Formula & Symmetry & System & Method & Remark & Result & experiment \\
\hline
Al$_{3}$PSb$_{2}$(100) surface & #44 & 10.5 Å slab & PBEsol+D3 & - & conduction band minimum below the vacuum level 4.54 eV & - \\
MoO3 & P4/nmm & - & DFT (PBE) & doubtful & cell parameter along the c axis 4.282 angstrom & - \\
ordered Al0.125In0.125Ga0.75P0.5As0.5 & P1 & - & PET-MAD-S 1.6+D3(BJ) (machine-learned potential) & - & Voigt–Reuss–Hill shear modulus 42.24 GPa; VRH-averaged elastic modulus E 105.9 GPa; highest Gamma-point phonon wavenumber of the calculated cell 404.8 cm^-1; enthalpy of mixing ΔH$_{mix}$ from the Cm end members InGa$_{3}$P$_{2}$As$_{2}$ and AlGa$_{3}$P$_{2}$As$_{2}$ 1.559 meV atom⁻¹ & - \\
AlBN$_{2}$(11$\bar{2}$0) surface & #156 & 5.7 Å slab & DFT (PBEsol) & - & γ$_{surf}$ 0.90 J/m2 & - \\
Al$_{3}$PAs$_{2}$ & #119 & neutral Al vacancy (next to 4 As), 30-atom cell, μ$_{i}$ = μ$_{i}$(pure element) & DFT-LDA & doubtful: it includes the strain energy of another functional's geometry & E$_{f}$ 4.55 eV & - \\
NbSiAs & P4/nmm & - & DFT (PBEsol) & - & density of states N(E) averaged over approximately E$_{F}$ ± 0.2 eV 0.198 states/eV per atom & - \\
palladium nickel germanide PdNiGe$_{2}$ & #31 & (100) facet, 7.0 Å slab & MACE-MPA-0 (machine-learned potential) & - & γ$_{surf}$ 1.15 J/m2 & - \\
GeO$_{2}$ (germanium dioxide) & - & slab model of the (001) surface, about 9 Å thick, with sulfur in place of the outermost oxygen & DFT (r2SCAN) & - & ionization energy 7.24 eV & - \\
ordered Zn$_{0.5}$Hg$_{0.5}$S & #115 & - & PET-OMat-S (machine-learned potential) & - & enthalpy of mixing ΔH$_{mix}$ from the F$\bar{4}$3m end members HgS and ZnS 18.79 meV atom⁻¹ & - \\
InAlPAs(11$\bar{2}$0) surface & #160 & 8.2 Å slab & RPBE+D3 & - & ionization energy 5.23 eV & - \\
ordered Ge$_{2.5}$Si$_{0.5}$N$_{4}$ & #82 & N-site S (next to 3 Ge), 1 of 16 replaced & PBE+D3(BJ) & - & calculated widest band gap in the vicinity of the Fermi level 1.291 eV; calculated energy gap between occupied and unoccupied states 0.000 eV & - \\
body-centered tetragonal indium(001) surface & - & 6.9 Å slab & DFT (PBEsol) & - & calculated band-gap energy 0.00 eV & bulk In (I4/mmm): band gap = 0 eV (a metal, no gap) \\
SnGeSeTe & #6 & - & r2SCAN+rVV10 & - & calculated widest band gap in the vicinity of the Fermi level 0.624 eV; calculated energy gap between occupied and unoccupied states 0.624 eV & - \\
titanium tin selenide TiSn$_{3}$Se$_{8}$ & #164 & neutral Sn vacancy (site 2 of 2), 36-atom cell, μ$_{i}$ = μ$_{i}$(pure element) & PBE+D3(BJ) & - & E$_{f}$ 3.02 eV & - \\
La-In compound LaIn$_{3}$ & #221 & (111) facet, 5.4 Å slab & revPBE & doubtful: it includes the strain energy of another functional's geometry & γ$_{surf}$ 0.64 J/m2 & - \\
Mn-Fe-Ni compound MnFeNi & #156 & - & DFT (PBEsol) & - & elastic Debye temperature θ$_{D}$ 609.9 K & - \\